Formula; Symmetry; System; Method; Result; measured
wurtzite BP; -; Ge atom occupying a P lattice site (Ge_P), 1 in 18; DFT (PBEsol); "lattice constant a 3.185 Å; lattice constant c 5.299 Å; mean distance from the doped site to its 4 nearest neighbours 2.051 Å; change in volume per atom 0.765 %"; -
covellite CuS; -; N atom occupying a S lattice site (N_S) (4-fold site), 16.7% N; DFT (PBEsol); "lattice constant a 3.633 Å; lattice constant c 15.85 Å; mean distance from the doped site to its 4 nearest neighbours 2.042 Å; change in volume per atom -7.801 %"; -
CoNiCu; P3m1, no. 156; Li atom occupying a Cu lattice site (Li_Cu), 11.1% Li; DFT (PBEsol); "lattice constant a 2.458 Å; lattice constant c 6.105 Å; mean distance from the doped site to its 12 nearest neighbours 2.487 Å; change in volume per atom -0.206 %"; -
rock-salt NaF; Fm-3m; Hg substituting for Na, 1 in 16; DFT (PBE); "lattice constant a 4.763 Å; mean distance from the doped site to its 6 nearest neighbours 2.548 Å; change in volume per atom 4.430 %"; -
karrooite (MgTi2O5); Cmcm, no. 63; -; DFT (PBEsol); "lattice constant a 3.727 Å; lattice constant b 9.716 Å; lattice constant c 9.998 Å; density 3.670 g/cm³; mean distance to the nearest neighbour 1.886 Å; shortest distance between two atoms 1.804 Å"; a = 3.739, b = 9.719, c = 10.016 Å (powder XRD, on the paper's own axes), density 3.58 g/cm³
Nb3Sn; Pm-3m; -; DFT (PBEsol); "lattice constant a 4.170 Å; density 9.102 g/cm³; mean distance to the nearest neighbour 2.949 Å; shortest distance between two atoms 2.949 Å"; Nb3Sn (Cr3Si type, Pm-3n): density 8.95 g/cm³
WC-type NbN; P-6m2, no. 187; O atom occupying a N lattice site (O_N), 1 in 18; DFT (PBEsol); "lattice constant a 2.933 Å; lattice constant c 2.861 Å; mean distance from the doped site to its 6 nearest neighbours 2.236 Å; change in volume per atom 0.115 %"; -
Pt3S2Se4; P3m1, no. 156; P atom occupying a S lattice site (P_S) (site 2 of 2), 1 in 8; PBE+D3(BJ); "lattice constant a 3.708 Å; lattice constant c 14.21 Å; mean distance from the doped site to its 3 nearest neighbours 2.423 Å; change in volume per atom -0.409 %"; -
ScInGa2O6; R3, no. 146; Hg atom occupying an In lattice site (Hg_In), 1 in 4; DFT (PBEsol); "lattice constant a 5.230 Å; lattice constant c 13.90 Å; mean distance from the doped site to its 6 nearest neighbours 2.296 Å; change in volume per atom 0.766 %"; -
SrBaRhO4; I4mm, no. 107; -; DFT (PBEsol); "lattice constant a 3.926 Å; lattice constant c 12.92 Å; density 6.535 g/cm³; mean distance to the nearest neighbour 2.155 Å; mean distance from Rh to its 6 nearest neighbours 1.992 Å"; -
NaZn2Ga2; I4/mmm, no. 139; -; DFT-LDA; "lattice constant a 3.950 Å; lattice constant c 11.27 Å; density 5.536 g/cm³; mean distance to the nearest neighbour 2.610 Å; shortest distance between two atoms 2.466 Å"; -
ScGe2SbTe5; P3m1; As substituting for Te (next to 3 Ge and 3 Sc), 1 in 20; rev-vdW-DF2; "lattice constant a 4.188 Å; lattice constant c 17.01 Å; mean distance from the doped site to its 6 nearest neighbours 2.827 Å; change in volume per atom -1.484 %"; -